## Ba3Cu6SiGe2 in C2/c
DFT (r2SCAN) results
atomic volume: 22 Å^3/atom

## BaSrZn2Sn2 in P-3m1
hybrid DFT (HSE06) results
calculated E_gap: 0.0 eV

## ErPt3 in Pm-3m
DFT (r2SCAN) results
atomic volume: 17 Å^3/atom
expt.: volume = 16.63 Å³/atom (diffraction)

## Y6Ga2CN in P4/mmm
DFT (r2SCAN) results
average DOS within approximately ±0.2 eV of the Fermi level: 0.305 states/eV per atom

## BaHfSe3 in P63/mmc
DFT (LDA) results
remark: doubtful: it includes the strain energy of another functional's geometry
ΔEf: -1.6 eV atom⁻¹

## TeSe3O8 in C2
RS-DDH results
calculated E_gap: 4.1 eV

## kawazulite (Bi2SeTe2)
rVV10 results
K0: 35 GPa
expt.: Bi2SeTe2 (alloy, R-3m): bulk modulus = 38.3 GPa (synchrotron powder diffraction)

## Na2GaI3 in C2/m, C2/m order
DFT (LDA) results
remark: doubtful: it includes the strain energy of another functional's geometry
ΔEf: -1.2 eV atom⁻¹

## LuSbO4 in I41/a
DFT (r2SCAN) results
remark: doubtful
direction-averaged hole mass mh (harmonic mean): 3.107 mₑ

## Ir5CoAl4 in P4/mmm
PBEsol+DMFT results
largest paramagnetic-state d-shell local moment at long times: 1.830 Bohr magnetons
instantaneous d-shell moment (maximum over sites): 2.015 Bohr magnetons

## Mo2WPt6Cu3 in Cmmm
DFT (r2SCAN) results
longest W bond length in the first coordination shell: 2.774 Å

## IrGe in P63mc
HSEsol results
calculated E_gap: 0.0 eV
expt.: IrGe (B13, MnP type, Pnma): band gap = 0 eV (a metal, no gap)